Simulation summary

When rutile-type FeF2 is calculated with GGA-PBEsol, the computed band gap is 0.20 eV.
When B11 CuTi is calculated with PET-OMat-S (machine-learned potential), the volume is 14.3 Å³ per atom. As measured, CuTi (P4/nmm) has a volume of 14.22 Å³/atom (diffraction).
When W2SSe3 (space group P3m1) is calculated with PET-OMat-S (machine-learned potential) (remark: doubtful: it includes the strain energy of another functional's geometry), the energy of formation is -0.59 eV per atom.
When SiIn (space group Fm-3m, #225) is calculated with GGA-PBE, the density of states within about 0.2 eV of the Fermi level is 0.508 states/eV per atom, the mean Fermi velocity is 11.97 10⁵ m/s and the energy relative to the I-4m2 structure is 6.82 meV/atom.
We ran DFT-LDA on Ti2S (space group P-3m1) and found that its energy of formation is -1.12 eV per atom.
When CrMoO3S3 (space group Pm, #6) is calculated with PBE+D3(BJ), the energy of formation is -1.00 eV per atom.
We ran MACE-MPA-0+D3(BJ) (machine-learned potential) on K2CaC2O6 (space group R-3m) (+1.5% uniaxial strain along [1-100]) and found that its energy relative to the unstrained cell is 1.003 meV/atom and its uniaxial stress, positive in tension is 1.542 GPa.
We ran PET-OMat-S (machine-learned potential) on ZrC (space group P63/mmc, #194) (at 5 GPa) and found that its volume is 12.8 Å³ per atom. In the lab, ZrC (Fm-3m) at ambient pressure shows a volume of 12.98 Å³/atom (298 K, diffraction).
When PbTlI2Br (space group Pmmm, #47) is calculated with AM05 (remark: doubtful: it includes the strain energy of another functional's geometry), the energy of formation is -0.66 eV per atom.
We ran SCAN on LiInSe2 (space group P3m1) (remark: doubtful: it includes the strain energy of another functional's geometry) and found that its energy of formation is -0.93 eV per atom.
We ran GGA-PBE on HfN (space group P63/mmc, #194) (remark: doubtful) and found that its lattice constant c is 5.690 Å.
We ran GGA-PBEsol on Cu2MnSnTe4 (space group I-42m) (at 4 GPa) and found that its net moment is 0.54 μB per atom.
We ran MACE-MPA-0 (machine-learned potential) on ZnBeS2 (space group R3m, #160) (+1% biaxial strain in the (0001) plane) and found that its energy relative to the unstrained cell is 1.745 meV/atom and its mean in-plane stress, positive in tension is 1.597 GPa.
We ran PET-OMat-S (machine-learned potential) on AlGa5N6 (space group P31m, #157) (+3% biaxial strain in the (0001) plane) and found that its volume is 12.1 Å³ per atom.
When vacancy-ordered double perovskite Rb2SnBr6 (space group Fm-3m) (-1.5% biaxial strain in the (001) plane) is calculated with r2SCAN meta-GGA, the energy relative to the unstrained cell is 1.118 meV/atom and the mean in-plane stress, positive in tension is -0.335 GPa.
When PtSn3Se8 (space group C2/m, #12) (-1% biaxial strain in the (001) plane) is calculated with rev-vdW-DF2, the volume is 24.6 Å³ per atom.